mTASK predicts that hexagonal BaMgOS (P6$_{3}$mc) has a m$_{h}$* (harmonic average over directions) of 2.773 mₑ.

HSE06 predicts that orthorhombic Cu$_{2}$HgSnS$_{2}$Se$_{2}$ (Fmm2) has a computed smallest direct gap of 0.607 eV and a m$_{h}$* (harmonic average over directions) of 1.347 mₑ.

PBEsol gives tetragonal Li$_{3}$InAl$_{2}$Te$_{6}$ (I$\bar{4}$) a c$_{13}$ of 24.89 GPa, a c$_{33}$ of 39.56 GPa, a c$_{44}$ of 17.16 GPa, a Poisson's ratio from the Hill-averaged bulk and shear moduli of 0.319, a longitudinal wave speed c$_{L}$ in a polycrystal of 3.183 km/s and a polycrystalline shear wave velocity of 1.642 km/s.

HSE12s gives Na4H4TeSSe2 (Cm, No. 8) an average volume per atom of 21 A^3/atom.

PBEsol predicts that YCuIn5 (P4/mmm) has a heat of formation of -0.3 eV per atom.

HSE06 predicts that rhombohedral YLuPdZnO$_{6}$ (R3) has a density of 7.530 g/cm³, an average nearest-neighbor distance ⟨d$_{NN}$⟩ of 2.032 Å, a lattice constant a of 5.529 Å, a c-axis lattice parameter of 13.29 Å, an average nearest-neighbor distance around Y (CN = 6) of 2.331 Å and an average nearest-neighbor distance around Lu (CN = 6) of 2.276 Å.

PBEsol gives hexagonal BaAuSn (P$\bar{6}$m2) (remark: doubtful: it relaxed to a cell whose proportions differ from the given one's by over 8%) a D(E) averaged from about 0.2 eV below to about 0.2 eV above E$_{F}$ of 0.514 states/eV per atom, a mean Fermi speed of 4.805 10⁵ m/s, an isotropic shear modulus μ (Hill approximation) of 19.06 GPa, an isotropic Young's modulus in the Voigt–Reuss–Hill (VRH) scheme of 49.62 GPa, a c$_{11}$ of 99.40 GPa and a c$_{12}$ of 46.57 GPa.

SevenNet-l3i5 (machine-learned potential) predicts that YSc2InN (P4/mmm) has an average volume per atom of 20 A^3/atom.

DD-r2SCANH gives NaLiZnSe2 (Cm, No. 8) a computed E$_{gap}$ of 3.0 eV.

PBEsol predicts that rhombohedral ordered Cd$_{0.4}$Mg$_{0.6}$S$_{0.4}$Te$_{0.6}$ (R3m) has an electron effective mass of 0.19 mₑ.

PBEsol predicts that rhombohedral ordered Ga$_{0.8}$Al$_{0.2}$P$_{0.6}$As$_{0.4}$ (R3m) (biaxially strained by -3% in the (10$\bar{1}$0) plane) has a strain energy of 20.47 meV/atom and a mean in-plane normal stress in the tension-positive convention of -5.320 GPa.

HSE06 predicts that ScInW2O8 (P-3m1) has a heat of formation of -2.3 eV per atom.

PBEsol gives rhombohedral ordered In$_{0.4}$Al$_{0.6}$As$_{0.8}$P$_{0.2}$ (R3m) a polycrystalline shear wave velocity of 2.807 km/s and a Debye temperature from elastic constants of 321.3 K.

LDA predicts that pyrochlore Lu$_{2}$Zr$_{2}$O$_{7}$ (Fd$\bar{3}$m) has an average volume per atom of 12 A^3/atom.

In experiments on LiNbO3 (R3c), the band gap is 3.76 eV (powder, diffuse reflectance). PBEsol predicts that ferroelectric LiNbO3 (R3c) has a computed E$_{gap}$ of 3.5 eV.

PBEsol gives Rb4KAgTe2H2 (I4/mmm) a bulk modulus K of 17 GPa.

HISS predicts that GaAl5P5As (Cm) (-1% biaxial strain in the (001) plane) has a computed E$_{gap}$ of 2.4 eV.

r2SCAN gives Sn3PbSSe2Te (Pmm2) a heat of formation of -0.4 eV per atom.

HSE06+D3 gives trigonal ordered In$_{0.25}$Ga$_{0.75}$Te$_{0.75}$S$_{0.25}$ (P3m1) (remark: without LO-TO splitting) a highest optical phonon frequency at Γ of 291 cm⁻¹.

Measurements on ZnV2O6 (C2) at ambient pressure find a volume of 11.07 Å³/atom (diffraction). PBEsol gives orthorhombic ZnV$_{2}$O$_{6}$ (Amm2) (at p = 4 GPa) an average volume per atom of 14 A^3/atom.

DD-r2SCANH gives ZnSiN2 (R-3m) (+1% uniaxial strain along [0001]) a computed E$_{gap}$ of 4.0 eV.

r2SCAN gives rhombohedral SrPdH$_{6}$ (R$\bar{3}$m) (in the unit cell of SrNiH$_{6}$) an average nearest-neighbor distance ⟨d$_{NN}$⟩ of 1.734 Å and an average nearest-neighbor distance at the 6-coordinate Pd site of 1.612 Å.

AM05 gives tetragonal Mg$_{2}$YNi$_{2}$ (I4/mmm) a heat of formation of -0.2 eV per atom.

PBEsol predicts that RbLiCaSe2 (I-4m2, No. 119) has a heat of formation of -1.4 eV per atom.

SevenNet-0 (machine-learned potential) gives tetragonal MoCu$_{4}$Al$_{3}$ (P4/mmm) a lowest zone-centre optic mode frequency (negative when imaginary) of 100.5 cm⁻¹.

LDA predicts that monoclinic KSiH$_{3}$ (P2$_{1}$/m) (remark: doubtful) has an electron effective mass of 0.62 mₑ.

r2SCAN predicts that tetragonal ordered Hg$_{0.2}$Zn$_{0.8}$S (I$\bar{4}$) has a heat of formation of -0.8 eV per atom.

r2SCAN+D3(BJ)-ATM gives monoclinic Na$_{2}$LiVS$_{2}$Se$_{2}$ (P2) an electron effective mass of 2.26 mₑ.

LDA predicts that orthorhombic InB$_{4}$Sb$_{5}$ (Imm2) has a D(E) averaged from about 0.2 eV below to about 0.2 eV above E$_{F}$ of 0.112 states/eV per atom.

PBEsol gives cubic Hf$_{2}$PdAg (Fm$\bar{3}$m) a lowest zone-centre optic mode frequency (negative when imaginary) of 66.39 cm⁻¹.

r2SCAN gives rhombohedral In$_{3}$ScO$_{6}$ (R$\bar{3}$) (in the unit cell of Y$_{3}$ScO$_{6}$) a lowest zone-centre optic mode frequency (negative when imaginary) of 89.87 cm⁻¹, a ⟨ε$_{∞}$⟩ of 4.590, a directionally averaged long-wavelength refractive index of 2.142 and a linear birefringence (e-ray index minus o-ray index) of -0.052.

HSE06 predicts that tetragonal Mn$_{3}$AsTe$_{4}$ (I$\bar{4}$2m) (remark: not the ground state; doubtful: it includes the strain energy of another functional's geometry) has a heat of formation of -0.3 eV per atom.